VCaO₂ in C2/m, temperature: 300 | HSE | relative weight of the four-phonon channel in the scattering of phonons that carry heat, from HSE06-based Boltzmann transport at 300 K 7.5 % | cutoff MFP giving half of the total lattice thermal conductivity at 300 K by the BTE with the HSE06 hybrid functional 63.8 nm
Cu₂Bi₃Sb₃O₁₄ in R3̄m, (112̄0) surface plane | r2SCAN+rVV10 | surface energy per unit area 1.1 J m-2
AlNb₈C₄ in C2/m | r²SCAN | formation enthalpy -0.5 eV atom⁻¹
La₁₀C₄I₁₅ in P1̄ | r2SCAN+rVV10 | formation enthalpy -1.5 eV atom⁻¹
AlSiCN in P3m1 | r²SCAN | λ (r2SCAN, 0.05 holes/atom) 0.36 | logarithmic average frequency of the Eliashberg function α²F(ω) from r2SCAN with 0.05 doped holes per atom 51.0 meV | anisotropic T_c at a doping of 0.05 holes per atom (r2SCAN) 1.6 K | r2SCAN superconducting transition temperature at a doping of 0.05 holes per atom 1.0 K
Y3ZrN4 in R-3m | r²SCAN | cell volume per atom 14 A^3/atom
Co₃Te₈ in R3̄ | r2SCAN+rVV10 | formation enthalpy -0.1 eV atom⁻¹
Sc₂O in I4₁/amd, temperature: 1600 | PET-MAD, by classical dynamics | average coefficient of linear thermal expansion between 300 K and 1600 K from MD simulations using a universal machine-learning potential 17.1 ppm/K
Ir₃Te₂Se₆ in R3̄ | r²SCAN | ρ_calc 9.11 g/cc | formation energy ΔE_cp relative to the most competing phases 42 meV/atom | E_coh 4.04 eV atom⁻¹ | density of states at the Fermi level 0.38 per eV per atom
(C₅H₆N₅)₂Cl₂·H₂O in P2/c | the Bethe-Salpeter equation (on r2SCAN's bands) | BSE binding energy of the lowest singlet exciton 1.490 eV | exciton singlet–triplet splitting 1240.7 meV | f_osc (first bright exciton, optimal polarization) 1.5 per nm³ | total oscillator strength of the first bright excitonic transition 0.49 per nm³ | energy difference ΔE between the first non-dark singlet state and the lowest singlet state 0.000 meV | energy separation from S_1 to the first bright excitonic state 0.000 meV
V6O13 in C2/m | r2SCAN, from the optical spectrum | free-carrier plasma energy 1.30 eV
BiBaNa in P6̄2m | HSE | cell volume per atom 37 A^3/atom [measured: volume = 36.16 Å³/atom (diffraction)]